Simulation summary

CaZn2CdO4 in Pm
functional: SevenNet-0 (machine-learned potential)
remark: without LO-TO splitting
ω_max(Γ): 514 cm^-1

CoS in P63/mmc, at 2 GPa
functional: HSE06
calculated bandgap: 0.0 eV

GeSc₂Se₂Te₂ in Imm2, +1% uniaxial strain parallel to [010]
functional: PBE0
calculated smallest direct gap: 1.638 eV

ZrTeSe in P3m1
functional: PBE+D3(BJ)
mean atomic volume: 26 Å³/atom

2H-WSe₂, (0001) in-plane biaxial strain of -1%
functional: GFN1-xTB (tight binding)
mean atomic volume: 19 Å³/atom
expt.: unstrained WSe2 (P63/mmc): volume 20.15 Å³/atom (diffraction)

AgInSe₂ in P4/nmm, +3% (001) biaxial strain, out-of-plane dimension fixed
functional: PBEsol
remark: doubtful
strain energy Es: 17.82 meV per atom

InAl5N6 in P3m1
functional: MACE-MPA-0 (machine-learned potential)
mean atomic volume: 11 Å³/atom

GaSb
functional: optB88-vdW
compression modulus: 45 GPa
expt.: bulk modulus 57 GPa (zincblende)